Calculated properties

Formula	Space group	Case	Method	Remark	Result	measured
TlBr2	Pnna	-	r2SCAN and r2SCAN+rVV10	-	highest LO frequency of the IR-active modes 207 cm-1	-
Sr2BN2Br	R-3m	-	r²SCAN	without LO-TO splitting	ω_max(Γ) 1754 cm-1	-
WInBiO6	P-31c	mobile electrons	r2SCAN+SOC	-	300 K Seebeck coefficient when doped to 1e+18 carriers per cubic centimeter -528 μV K⁻¹; 300 K Seebeck coefficient when doped to 1e+19 carriers per cubic centimeter -332 μV K⁻¹; 300 K Seebeck coefficient when doped to 1e+20 carriers per cubic centimeter -151 μV K⁻¹; 300 K Seebeck coefficient when doped to 1e+21 carriers per cubic centimeter -43 μV K⁻¹	-
NdIrSi3	I4mm	-	r2SCAN+SOC	The undoped crystal's own electrons and holes change the coefficient by 10 μV/K or more up to 10²¹ per cm³ at 300 K, up to 10²¹ at 600 K and up to 10²¹ at 900 K, and the second set's often at heavier doping and lower temperature too. Those values hang on the overlap, and on giving electrons and holes the same relaxation time. In the DFT code and without spin-orbit coupling, HSE06 gives these bands no gap	intrinsic charge-carrier density (ni, 300 K) 3.3e+21 cm⁻³; intrinsic charge-carrier density (ni, 600 K) 3.3e+21 cm⁻³; intrinsic charge-carrier density (ni, 900 K) 3.4e+21 cm⁻³	-
GaCu2TbSr2O7	Ima2	-	r²SCAN	-	average phonon frequency of the Sr atoms 135 cm-1; average phonon frequency of the Tb atoms 128 cm-1; average phonon frequency of the Cu atoms 225 cm-1; average phonon frequency of the Ga atoms 246 cm-1; average phonon frequency of the O atoms 391 cm-1	-
LaCaSrSbO6	Pc	T/K = 600	r²SCAN	-	frequency ω at which the normalized cumulative κL of 100 nm grains reaches 50% 55 cm-1; frequency ω at which the normalized cumulative κL of 100 nm grains reaches 90% 167 cm-1	-
CuMg14AlO16	Pmmm	holes	HSE06+SOC	-	(S²σ/τ)_max at room temperature 9.3 ×10¹⁰ W/(m K² s); (S²σ/τ)_max at T = 600 K 13 ×10¹⁰ W/(m K² s); (S²σ/τ)_max at T = 900 K 16 ×10¹⁰ W/(m K² s)	-
Th2S3-type Ti2O3	Pnma	-	r2SCAN+U	-	mean atomic volume 9.2 Å^3/atom	Ti2O3 (R-3c): volume = 10.53 Å³/atom (diffraction)
AlInZnS4	I-4	-	r²SCAN	without LO-TO splitting	ω_max(Γ) 458 cm-1	-
Pb3Ga3Ge2SbO14	P321	electrons	HSE06+SOC	-	(S²σ/τ)_max at room temperature 3.0 ×10¹⁰ W/(m K² s); (S²σ/τ)_max at T = 600 K 8.2 ×10¹⁰ W/(m K² s); (S²σ/τ)_max at T = 900 K 14 ×10¹⁰ W/(m K² s)	-
AlBaSi5O2N7	P1	-	r²SCAN	signs depend on the cell's orientation	electronic term of the EO tensor element r22 0.46 pm/V; electronic term of the EO tensor element r33 -0.28 pm/V; electronic term of the EO tensor element r12 -0.45 pm/V; electronic term of the EO tensor element r11 -0.29 pm/V; electronic term of the EO tensor element r13 0.41 pm/V; electronic term of the EO tensor element r61 -0.45 pm/V	-
trirutile WCr2O6	-	-	r2SCAN+U	-	Cr RMS displacement per axis at 298 K 0.054 Å; W RMS displacement per axis at 298 K 0.050 Å; O RMS displacement per axis at 298 K 0.068 Å	-
CsTbSiS4	P212121	at 600 K	r2SCAN+rVV10	-	κL,a 0.58 W/(m K); lattice thermal conductivity along [010] 0.85 W/(m K); lattice thermal conductivity κl in the c direction 0.31 W/(m K)	-
BaMg2O3	Immm	at 300 K	r²SCAN	-	third-order force as a percentage of the second-order force for classical thermal displacements 15; Γ_4ph as a percentage of Γ_total for heat-carrying phonons 7; coherence contribution to lattice thermal conductivity in percent 4	-
NbOBr3	P-421m	mobile electrons	HSE06+SOC	The electrons are so heavy that they may hop rather than move in bands, which the calculation assumes	(S²σ/τ)_max at room temperature 5.0 ×10¹⁰ W/(m K² s); (S²σ/τ)_max at T = 600 K 8.0 ×10¹⁰ W/(m K² s); (S²σ/τ)_max at T = 900 K 11 ×10¹⁰ W/(m K² s)	-
AsO2	P-1	T/K = 600	r2SCAN+rVV10	-	phonon thermal conductivity (κph) 2.9 W/(m K); isotopically pure lattice thermal conductivity 2.9 W/(m K); polycrystalline lattice thermal conductivity (100 nm grain size) 2.4 W/(m K); phonon thermal diffusivity Dph 1.0 mm²/s; constant-volume heat capacity 2.84 MJ/(m³ K); heat-capacity-weighted phonon–phonon linewidth in per cent of frequency 3.7	-
W3Dy2O12	C2/c	-	r²SCAN	-	phonon free energy at 50 K 71 meV per atom; phonon free energy at 100 K 69 meV per atom; phonon free energy at 200 K 58 meV per atom; phonon free energy at 298 K 40 meV per atom; phonon free energy at 600 K -51 meV per atom; phonon free energy at 1000 K -226 meV per atom	-
Cd4Te3Se	R3m	-	r²SCAN	-	n (E ⊥ c) 2.713; refractive index for light polarized along the c axis 2.722	-
ZnHgS2	Cm	holes in the valence band	r2SCAN+SOC	The undoped crystal's own electrons and holes change the coefficient by 10 μV/K or more up to 10¹⁸ per cm³ at 900 K, and the second set's often at heavier doping and lower temperature too. Those values hang on the gap, and on giving electrons and holes the same relaxation time. r2SCAN usually makes a gap too narrow. HSE06 gives these bands a gap of 1.52 eV	600 K Seebeck coefficient when doped to 1e+18 carriers per cubic centimeter 619 μV K⁻¹; 600 K Seebeck coefficient when doped to 1e+19 carriers per cubic centimeter 423 μV K⁻¹; 600 K Seebeck coefficient when doped to 1e+20 carriers per cubic centimeter 242 μV K⁻¹; 600 K Seebeck coefficient when doped to 1e+21 carriers per cubic centimeter 108 μV K⁻¹	-
Ba3MnTa2O9	P-3m1	-	r2SCAN+U	-	nearest-neighbour Ta–O distance 1.92 Å; nearest-neighbour Mn–O distance 2.18 Å; nearest-neighbour Ba–O distance 2.89 Å	-
HfK2F6	C2/c	-	r²SCAN	-	ω_max 549 cm-1; average phonon frequency ⟨ω⟩ 248 cm-1; Debye temp. (from avg. phonon frequency) 476 K; maximum phonon gap 0 cm-1; ZPE 46.2 meV per atom; specific heat at constant volume at 298 K 0.525 kJ/(kg K)	-
ZnPt5As	P4/mmm	-	r²SCAN	-	rms Fermi velocity 0.50 ×10⁶ m/s; ħω_ln 8.5 meV; α²F(ω)/ω-weighted RMS phonon energy 12 meV; λ⟨(ħω)²⟩ 55 meV²; median phonon energy weighted by α²F(ω)/ω 9.4 meV; maximum phonon energy 31 meV	-
Sc2Te	Pnma	T/K = 300	r²SCAN	metallic, and in good metals electrons carry most of the heat; the lattice part leaves out scattering by electrons, so may be too high	κL,a 1.5 W/(m K); lattice thermal conductivity along [010] 2.8 W/(m K); lattice thermal conductivity κl in the c direction 2.2 W/(m K)	-
Ba6Hf5S16	I4/mmm	-	r2SCAN+SOC	The undoped crystal's own electrons and holes change the coefficient by 10 μV/K or more up to 10¹⁹ per cm³ at 900 K, and the second set's often at heavier doping and lower temperature too. Those values, of which some even have their sign reversed, hang on the gap, and on giving electrons and holes the same relaxation time. r2SCAN usually makes a gap too narrow. HSE06 gives these bands a gap of 1.32 eV	intrinsic charge-carrier density (ni, 600 K) 2.3e+16 cm⁻³; intrinsic charge-carrier density (ni, 900 K) 6.5e+17 cm⁻³	-
Zn2TeSe	P-4m2	mobile electrons	r2SCAN+SOC	-	300 K Seebeck coefficient when doped to 1e+18 carriers per cubic centimeter -236 μV K⁻¹; 300 K Seebeck coefficient when doped to 1e+19 carriers per cubic centimeter -84 μV K⁻¹; 300 K Seebeck coefficient when doped to 1e+20 carriers per cubic centimeter -26 μV K⁻¹	-
SnAu2BaSeS3	P1	-	r2SCAN+rVV10 and r2SCAN	signs depend on the cell's orientation	piezoelectric strain constant d11 5.8 pC/N; piezoelectric strain constant d12 1.4 pC/N; piezoelectric strain constant d13 -6.0 pC/N; piezoelectric strain constant d14 2.4 pC/N; piezoelectric strain constant d15 2.3 pC/N; piezoelectric strain constant d16 1.6 pC/N	-
Mo3WSe2S6	P3m1	-	r²SCAN	-	powder SHG coefficient 6.20 pm/V; maximum SHG coefficient d for parallel pump and harmonic polarizations 8.96 pm/V; Miller δ 0.005 pm/V	-
TiTa2O6	P42/mnm	at 600 K	r2SCAN+U	-	frequency ω at which the normalized cumulative κL of 100 nm grains reaches 50% 88 cm-1; frequency ω at which the normalized cumulative κL of 100 nm grains reaches 90% 273 cm-1	-
Mo4La5O16	P1	-	r2SCAN+U and PBEsol+U	signs depend on the cell's orientation	piezoelectric coefficient e11 0.12 C/m2; piezoelectric coefficient e12 -0.02 C/m2; piezoelectric coefficient e13 -0.06 C/m2; piezoelectric coefficient e14 -0.05 C/m2; piezoelectric coefficient e15 -0.26 C/m2; piezoelectric coefficient e16 0.04 C/m2	-
NaGd(SO4)2·H2O	P3221	-	r²SCAN	has imaginary modes; without LO-TO splitting	ω_max(Γ) 3797 cm-1	-
MnSr3N3	Cmcm	T/K = 600	r²SCAN	-	median mean free path of heat-carrying phonons 14 nm; median vg of heat-carrying phonons 2.5 km/s; median lifetime of heat-carrying phonons 4.3 ps	-
GaInCuAgTe4	I-4	-	r2SCAN+rVV10	-	average on-site IFC (Ag) 56 N/m; average on-site IFC (Cu) 66 N/m; average on-site IFC (In) 112 N/m; average on-site IFC (Ga) 124 N/m; average on-site IFC (Te) 121 N/m	-